Formula & Symmetry & System & Theory & Remark & Result & experimental value \\
\hline
Fe & Fm$\bar{3}$m & - & DFT (PBEsol) & doubtful & bulk modulus B 317 GPa & Fe (α, Im-3m): bulk modulus 170 GPa \\
cubic PbTiO$_3$ & - & - & PBEsol+U & - & bulk modulus B 186 GPa & PbTiO3 (tetragonal perovskite, P4mm): bulk modulus 88 GPa (single crystal, Brillouin light scattering) \\
K$_3$TaO$_8$ & I$\bar{4}$2m & biaxially strained by +1.6% in the (001) plane & r2SCAN meta-GGA & - & unit cell dimension a 6.920 angstrom; cell parameter along the c axis 7.696 angstrom; crystallographic density D$_x$ 3.841 g/cc; mean nearest-neighbor separation 1.852 angstrom; shortest Ta nearest-neighbour distance 2.010 angstrom; maximum first-shell Ta–neighbour separation r$_{max}$ 2.064 angstrom & unstrained K3TaO8 (I-42m): a = 6.8 Å (powder X-ray diffraction) \\
Ba2SrSi6N2O12 & P3 & - & HSE06@PBE & - & calculated smallest valence-to-conduction band gap at the same k-point 6.581 eV & - \\
ScBa$_2$TaO$_6$ & Amm2 & in the unit cell of ScPb$_2$TaO$_6$ & TPSS & doubtful & m$_h$* (harmonic average over directions) 1.633 m_e & - \\
ordered Ba$_{0.5}$Sr$_{0.5}$Hg$_5$ & P6/mmm & in the unit cell of BaSrAu$_{10}$ & DFT (PBEsol) & - & mean nearest-neighbor separation 2.881 angstrom; avg. 1NN shell distance (Hg site) 2.813 angstrom & - \\
ordered In$_{0.5}$Ga$_{0.5}$S & P$\bar{6}$m2 & in the unit cell of InGaSe$_2$ & HSE06@PBE & - & calculated smallest valence-to-conduction band gap at the same k-point 1.254 eV & - \\
Rb$_3$TiF$_7$ & P4/mbm & -1.5% uniaxial deformation along [100] & DFT (PBE) & - & cell parameter along the c axis 6.060 angstrom; crystallographic density D$_x$ 3.506 g/cc; mean nearest-neighbor separation 2.263 angstrom; shortest Rb nearest-neighbour distance 2.825 angstrom; maximum first-shell Rb–neighbour separation r$_{max}$ 3.127 angstrom; average Poisson strain 0.527 % & unstrained Rb3TiF7 (P4/mbm): a = 8.202, c = 5.979 Å (diffraction); unstrained Rb3TiF7 (phase not stated): density 3.63 g/cm³ \\